Computed values

AlB2GaP4 (Amm2) by r2SCAN meta-GGA (remark: without LO-TO splitting) → maximum zone-center phonon frequency (no LO-TO splitting) 678 cm-1
C3Y2Zr (I4/mmm) by r2SCAN meta-GGA (remark: without LO-TO splitting) → maximum zone-center phonon frequency (no LO-TO splitting) 521 cm-1
CaZnSe2 (R-3m) by DFT-LDA (remark: without LO-TO splitting) → maximum zone-center phonon frequency (no LO-TO splitting) 225 cm-1
Cu3Ga (Fm-3m) by PET-OMat-S (machine-learned potential) (remark: without LO-TO splitting) → maximum zone-center phonon frequency (no LO-TO splitting) 208 cm-1
MoRuTi2 (P4/mmm) by SevenNet-0 (machine-learned potential) (remark: without LO-TO splitting) → maximum zone-center phonon frequency (no LO-TO splitting) 267 cm-1
HgZn2Sn2Te5 (Imm2) by DFT (PBEsol) (remark: without LO-TO splitting) → maximum zone-center phonon frequency (no LO-TO splitting) 132 cm-1
MgCu2SiS4 (Pmn21), +0.5% biaxial strain in the (001) plane by DFT (PBEsol) (remark: without LO-TO splitting) → maximum zone-center phonon frequency (no LO-TO splitting) 507 cm-1
GaNi2Ta (Fm-3m) by HSE06 hybrid DFT (remark: without LO-TO splitting) → maximum zone-center phonon frequency (no LO-TO splitting) 198 cm-1
MgYAu2Cd2 (P-3m1) by PET-OMAD-S (machine-learned potential) (remark: without LO-TO splitting) → maximum zone-center phonon frequency (no LO-TO splitting) 235 cm-1
Rb2PbCd2Se4 (C2/m) by PET-OMat-S+D3(BJ) (machine-learned potential) (remark: without LO-TO splitting) → maximum zone-center phonon frequency (no LO-TO splitting) 198 cm-1
Ba2IN2 (C2/c) by r2SCAN meta-GGA (remark: without LO-TO splitting) → maximum zone-center phonon frequency (no LO-TO splitting) 1283 cm-1
Cu2SnS3 (Cc), -0.5% uniaxial strain along [001] by MACE-MPA-0+D3(BJ) (machine-learned potential) (remark: without LO-TO splitting) → maximum zone-center phonon frequency (no LO-TO splitting) 350 cm-1
cuprite (Cu2O), +3% (110) biaxial strain by r2SCAN meta-GGA (remark: without LO-TO splitting) → maximum zone-center phonon frequency (no LO-TO splitting) 646 cm-1; vs experiment: unstrained Cu2O (cuprite, Pn-3m): highest zone-centre phonon = 605 cm⁻¹ (single crystal, infrared reflectance with Kramers-Kronig transformation)
VMn2Al (Fm-3m) by r2SCAN meta-GGA (remark: doubtful; without LO-TO splitting) → maximum zone-center phonon frequency (no LO-TO splitting) 332 cm-1
CuMg4Tl (I422) by DFT (PBEsol) (remark: without LO-TO splitting) → maximum zone-center phonon frequency (no LO-TO splitting) 249 cm-1
Au2Si2Sr (I4/mmm) by optPBE-vdW (remark: doubtful; without LO-TO splitting) → maximum zone-center phonon frequency (no LO-TO splitting) 363 cm-1
H4PdSr (Immm), applied [001]–[100] shear of +3% by r2SCAN meta-GGA (remark: without LO-TO splitting) → maximum zone-center phonon frequency (no LO-TO splitting) 1962 cm-1
F6In2MnZn (Fm-3m), -2% (110) biaxial strain by r2SCAN meta-GGA (remark: without LO-TO splitting) → maximum zone-center phonon frequency (no LO-TO splitting) 487 cm-1
KCuCl2 (I-42d) by r2SCAN meta-GGA (remark: without LO-TO splitting) → maximum zone-center phonon frequency (no LO-TO splitting) 263 cm-1
GaInMgO4 (R3m) by DFT (PBEsol) (remark: without LO-TO splitting) → maximum zone-center phonon frequency (no LO-TO splitting) 646 cm-1
Co2MnSn (Fm-3m), applied [110]–[001] shear of +2.25% by r2SCAN meta-GGA (remark: without LO-TO splitting) → maximum zone-center phonon frequency (no LO-TO splitting) 260 cm-1
KMgTeI (P3m1) by DFT (PBEsol) (remark: without LO-TO splitting) → maximum zone-center phonon frequency (no LO-TO splitting) 271 cm-1
rhombohedral BaO3Ti (R3m), +2.4% (0001) biaxial strain by DFT (PBEsol) (remark: without LO-TO splitting) → maximum zone-center phonon frequency (no LO-TO splitting) 511 cm-1; vs experiment: unstrained BaO3Ti (R3m): highest zone-centre phonon = 522 cm⁻¹ (single crystal, Raman scattering)
MoPt2Ta (Cmmm) by PET-OMAD-S (machine-learned potential) (remark: without LO-TO splitting) → maximum zone-center phonon frequency (no LO-TO splitting) 202 cm-1
F6He2MgTi (Fm-3m) by DFT-LDA (remark: without LO-TO splitting) → maximum zone-center phonon frequency (no LO-TO splitting) 689 cm-1
RbScHgBr6 (P312) by DFT (PBEsol) (remark: without LO-TO splitting) → maximum zone-center phonon frequency (no LO-TO splitting) 244 cm-1
ordered MgSe0.5Te0.5 (P4/mmm), applied [100]–[001] shear of +2.25% by r2SCAN meta-GGA (remark: without LO-TO splitting) → maximum zone-center phonon frequency (no LO-TO splitting) 242 cm-1
CaH6LaNa (P3) by HISS (remark: without LO-TO splitting) → maximum zone-center phonon frequency (no LO-TO splitting) 1174 cm-1
CdHg2MgS4 (I-42m) by DFT (PBEsol) (remark: without LO-TO splitting) → maximum zone-center phonon frequency (no LO-TO splitting) 333 cm-1
Al4Cu2IrRu (P3m1) by DFT (PBEsol) (remark: without LO-TO splitting) → maximum zone-center phonon frequency (no LO-TO splitting) 387 cm-1
CdLaLuSiO6 (R3) by r2SCAN meta-GGA (remark: without LO-TO splitting) → maximum zone-center phonon frequency (no LO-TO splitting) 729 cm-1
hexagonal GaN, +3% biaxial strain parallel to (10-10), zero out-of-plane strain by GAM (remark: without LO-TO splitting) → maximum zone-center phonon frequency (no LO-TO splitting) 585 cm-1; vs experiment: unstrained GaN (P63mc): highest zone-centre phonon = 692 cm⁻¹ (300 K, inelastic x-ray scattering)